{"compound": "HfZr3Si8", "space_group": "Amm2", "method": "GGA-PBEsol", "mass density [g cm⁻³]": 5.770, "average nearest-neighbor distance [angstrom]": 2.565, "lattice parameter a [angstrom]": 7.313, "unit cell dimension b [angstrom]": 3.673, "c lattice constant [angstrom]": 14.50, "avg. NN distance at the Zr site (10 neighbors) [angstrom]": 2.786}
{"compound": "MgSnO2", "space_group": "No. 36", "system": "under an applied pressure of 1 GPa", "method": "rev-vdW-DF2", "mass density [g cm⁻³]": 5.355, "average nearest-neighbor distance [angstrom]": 2.088, "avg. NN distance at the Mg site (2 neighbors) [angstrom]": 2.117}
{"compound": "Co2SrGe2", "space_group": "No. 139", "method": "GGA-PBEsol", "mass density [g cm⁻³]": 6.875, "average nearest-neighbor distance [angstrom]": 2.488, "lattice parameter a [angstrom]": 3.973, "c lattice constant [angstrom]": 10.73, "avg. NN distance at the Sr site (16 neighbors) [angstrom]": 3.261, "expt.": "a = 4.08, c = 10.65 Å"}
{"compound": "Pb2ZrHfO6", "space_group": "Fm-3m", "method": "r2SCAN meta-GGA", "mass density [g cm⁻³]": 9.090, "average nearest-neighbor distance [angstrom]": 2.240, "lattice parameter a [angstrom]": 8.291, "avg. NN distance at the Hf site (6 neighbors) [angstrom]": 2.066}
{"compound": "Au3Cu5In8", "space_group": "P-3m1", "method": "GGA-PBEsol", "mass density [g cm⁻³]": 9.684, "average nearest-neighbor distance [angstrom]": 2.621, "lattice parameter a [angstrom]": 4.195, "c lattice constant [angstrom]": 20.56, "avg. NN distance at the In site (6 neighbors) [angstrom]": 2.744}
{"compound": "fluorite-type cobalt disilicide", "space_group": "No. 225", "method": "GGA-PBEsol", "mass density [g cm⁻³]": 5.097, "average nearest-neighbor distance [angstrom]": 2.301, "lattice parameter a [angstrom]": 5.313, "avg. NN distance at the Co site (8 neighbors) [angstrom]": 2.301, "expt.": "density 4.9 g/cm³ (300 K), a = 5.35 Å (C1)"}
{"compound": "SnMn3As", "space_group": "No. 166", "method": "GGA-PBE", "remark": "not the ground state", "mass density [g cm⁻³]": 6.414, "average nearest-neighbor distance [angstrom]": 2.453, "lattice parameter a [angstrom]": 5.500, "c lattice constant [angstrom]": 10.62, "avg. NN distance at the As site (6 neighbors) [angstrom]": 2.378}
{"compound": "KInBr2", "space_group": "P-3m1", "method": "GGA-PBE", "mass density [g cm⁻³]": 3.449, "average nearest-neighbor distance [angstrom]": 3.351, "lattice parameter a [angstrom]": 4.641, "c lattice constant [angstrom]": 8.098, "avg. NN distance at the In site (6 neighbors) [angstrom]": 3.372}
{"compound": "ordered Nb0.75Ta0.25O2", "space_group": "No. 65", "method": "r2SCAN meta-GGA", "mass density [g cm⁻³]": 6.886, "average nearest-neighbor distance [angstrom]": 1.996, "lattice parameter a [angstrom]": 6.864, "unit cell dimension b [angstrom]": 6.972, "c lattice constant [angstrom]": 5.923, "avg. NN distance at the Ta site (6 neighbors) [angstrom]": 2.014}
{"compound": "CaF2-type nickel disilicide", "system": "under uniaxial strain of +1.2% in the [001] direction", "method": "GGA-PBE", "mass density [g cm⁻³]": 4.721, "average nearest-neighbor distance [angstrom]": 2.359, "minimum first-shell distance around Ni [angstrom]": 2.359, "longest center-to-vertex distance in the Ni coordination polyhedron [angstrom]": 2.359, "average strain perpendicular to the loading direction [%]": -0.498, "expt.": "unstrained NiSi2 (Fm-3m): density 4.828 g/cm³ (X-ray)"}
{"compound": "cubic cesium tin tribromide", "system": "+0.5% equibiaxial strain in (110)", "method": "r2SCAN meta-GGA", "mass density [g cm⁻³]": 4.070, "average nearest-neighbor distance [angstrom]": 3.163, "minimum first-shell distance around Cs [angstrom]": 4.112, "longest center-to-vertex distance in the Cs coordination polyhedron [angstrom]": 4.151, "strain perpendicular to the (110) plane [%]": -0.448}
{"compound": "InB5N4P2", "space_group": "No. 156", "method": "PBE+D3(BJ)", "mass density [g cm⁻³]": 3.504, "average nearest-neighbor distance [angstrom]": 1.750, "lattice parameter a [angstrom]": 2.630, "c lattice constant [angstrom]": 22.70, "avg. NN distance at the In site (3 neighbors) [angstrom]": 2.343}
{"compound": "wurtzite cadmium selenide", "space_group": "No. 186", "method": "r2SCAN meta-GGA", "mass density [g cm⁻³]": 5.479, "average nearest-neighbor distance [angstrom]": 2.659, "lattice parameter a [angstrom]": 4.347, "c lattice constant [angstrom]": 7.090, "avg. NN distance at the Se site (4 neighbors) [angstrom]": 2.661, "expt.": "density 5.66 g/cm³, a = 4.299, c = 7.011 Å (wurtzite)"}
{"compound": "Sc2F3Br3", "space_group": "No. 146", "method": "PBE+D3(BJ)", "mass density [g cm⁻³]": 3.470, "average nearest-neighbor distance [angstrom]": 2.281, "lattice parameter a [angstrom]": 6.187, "c lattice constant [angstrom]": 16.74, "avg. NN distance at the F site (2 neighbors) [angstrom]": 2.056}
{"compound": "Pd2NiFe9", "space_group": "No. 123", "method": "GGA-PBEsol", "mass density [g cm⁻³]": 8.876, "average nearest-neighbor distance [angstrom]": 2.493, "lattice parameter a [angstrom]": 3.946, "c lattice constant [angstrom]": 9.300, "avg. NN distance at the Ni site (12 neighbors) [angstrom]": 2.563}
{"compound": "ZnGeO2", "space_group": "No. 8", "method": "rev-vdW-DF2", "mass density [g cm⁻³]": 5.290, "average nearest-neighbor distance [angstrom]": 1.924, "lattice parameter a [angstrom]": 4.983, "unit cell dimension b [angstrom]": 4.652, "c lattice constant [angstrom]": 9.250, "conventional unit-cell parameter β [degrees]": 95.44}
{"compound": "Fe3Zr2Ge", "space_group": "No. 194", "system": "AFM stacking of FM (0001) layers", "method": "GGA-PBE", "mass density [g cm⁻³]": 7.901, "average nearest-neighbor distance [angstrom]": 2.600}
{"compound": "WTaN2", "space_group": "No. 187", "method": "GGA-PBEsol", "mass density [g cm⁻³]": 15.73, "average nearest-neighbor distance [angstrom]": 2.194, "lattice parameter a [angstrom]": 2.887, "c lattice constant [angstrom]": 5.743, "avg. NN distance at the W site (6 neighbors) [angstrom]": 2.188}
{"compound": "Ni2HgSe3", "space_group": "P-3m1", "method": "GGA-PBE", "mass density [g cm⁻³]": 7.786, "average nearest-neighbor distance [angstrom]": 2.418, "lattice parameter a [angstrom]": 7.104, "c lattice constant [angstrom]": 5.415, "average distance from the Ni site to its first coordination shell [angstrom]": 2.367}
{"compound": "ordered Ca0.5Sr0.5RuO3", "space_group": "No. 44", "method": "GGA-PBE", "mass density [g cm⁻³]": 5.840, "average nearest-neighbor distance [angstrom]": 2.079, "lattice parameter a [angstrom]": 5.542, "unit cell dimension b [angstrom]": 7.800, "c lattice constant [angstrom]": 5.602, "avg. NN distance at the Ca site (12 neighbors) [angstrom]": 2.788}
{"compound": "ordered Sn0.75Si0.25C", "space_group": "No. 215", "system": "-0.8% equibiaxial strain in (001)", "method": "DFT-LDA", "mass density [g cm⁻³]": 6.459, "average nearest-neighbor distance [angstrom]": 1.997, "minimum first-shell distance around Sn [angstrom]": 2.145, "longest center-to-vertex distance in the Sn coordination polyhedron [angstrom]": 2.147, "strain perpendicular to the (001) plane [%]": 0.714}
{"compound": "trinickel tetrasulfide", "space_group": "No. 227", "method": "r2SCAN meta-GGA", "mass density [g cm⁻³]": 4.886, "average nearest-neighbor distance [angstrom]": 2.197, "lattice parameter a [angstrom]": 9.388, "average distance from the Ni site to its first coordination shell [angstrom]": 2.246, "expt.": "density 4.7458 g/cm³ (300 K), a = 9.46 Å (cubic)"}
{"compound": "ScGe2InTe5", "space_group": "No. 156", "method": "rev-vdW-DF2", "mass density [g cm⁻³]": 5.998, "average nearest-neighbor distance [angstrom]": 2.915, "lattice parameter a [angstrom]": 4.211, "c lattice constant [angstrom]": 17.00, "avg. NN distance at the In site (6 neighbors) [angstrom]": 3.040}
{"compound": "SnCo2Ag", "space_group": "No. 25", "method": "GGA-PBEsol", "mass density [g cm⁻³]": 10.02, "average nearest-neighbor distance [angstrom]": 2.647, "lattice parameter a [angstrom]": 4.358, "unit cell dimension b [angstrom]": 5.341, "c lattice constant [angstrom]": 4.905, "avg. NN distance at the Co site (12 neighbors) [angstrom]": 2.718}
{"compound": "ordered Hg0.5Cd0.5S0.5Se0.5", "space_group": "No. 25", "method": "GGA-PBE", "mass density [g cm⁻³]": 6.198, "average nearest-neighbor distance [angstrom]": 2.615, "lattice parameter a [angstrom]": 4.315, "unit cell dimension b [angstrom]": 4.322, "c lattice constant [angstrom]": 6.093, "avg. NN distance at the Hg site (4 neighbors) [angstrom]": 2.655}
{"compound": "GaIn2AsN4", "space_group": "No. 82", "method": "GGA-PBEsol", "mass density [g cm⁻³]": 6.226, "average nearest-neighbor distance [angstrom]": 2.039, "lattice parameter a [angstrom]": 4.861, "c lattice constant [angstrom]": 9.713, "avg. NN distance at the As site (4 neighbors) [angstrom]": 2.119}
{"compound": "Ge2Hf3C3Sn2", "space_group": "No. 160", "method": "DFT-LDA", "mass density [g cm⁻³]": 8.574, "average nearest-neighbor distance [angstrom]": 2.281, "lattice parameter a [angstrom]": 3.473, "c lattice constant [angstrom]": 53.08, "average distance from the Hf site to its first coordination shell [angstrom]": 2.120}
{"compound": "half-Heusler NiErSb", "method": "DFT-LDA", "mass density [g cm⁻³]": 9.704, "average nearest-neighbor distance [angstrom]": 2.683, "lattice parameter a [angstrom]": 6.197, "avg. NN distance at the Er site (4 neighbors) [angstrom]": 2.683, "expt.": "a = 6.247 Å (half-Heusler, MgAgAs type)"}
{"compound": "Ca2Sn", "space_group": "P63/mmc", "method": "GGA-PBEsol", "mass density [g cm⁻³]": 3.790, "average nearest-neighbor distance [angstrom]": 3.232, "lattice parameter a [angstrom]": 5.339, "c lattice constant [angstrom]": 7.061, "avg. NN distance at the Sn site (3 neighbors) [angstrom]": 3.082, "expt.": "Ca2Sn (Pnma): density 3.47 g/cm³ (single crystal, 273 K)"}
{"compound": "Bi2S", "space_group": "No. 164", "method": "PBE+D3(BJ)", "mass density [g cm⁻³]": 8.758, "average nearest-neighbor distance [angstrom]": 2.962, "lattice parameter a [angstrom]": 4.074, "c lattice constant [angstrom]": 23.75, "average distance from the S site to its first coordination shell [angstrom]": 2.941}
{"compound": "beta-ZnNi", "space_group": "No. 221", "system": "under uniaxial strain of -1.2% in the [001] direction", "method": "GGA-PBE", "mass density [g cm⁻³]": 8.555, "average nearest-neighbor distance [angstrom]": 2.501, "minimum first-shell distance around Ni [angstrom]": 2.501, "longest center-to-vertex distance in the Ni coordination polyhedron [angstrom]": 2.501}
{"compound": "ThP2", "space_group": "No. 129", "method": "r2SCAN meta-GGA", "mass density [g cm⁻³]": 7.370, "average nearest-neighbor distance [angstrom]": 2.868, "lattice parameter a [angstrom]": 3.975, "c lattice constant [angstrom]": 8.385, "average distance from the P site to its first coordination shell [angstrom]": 2.934}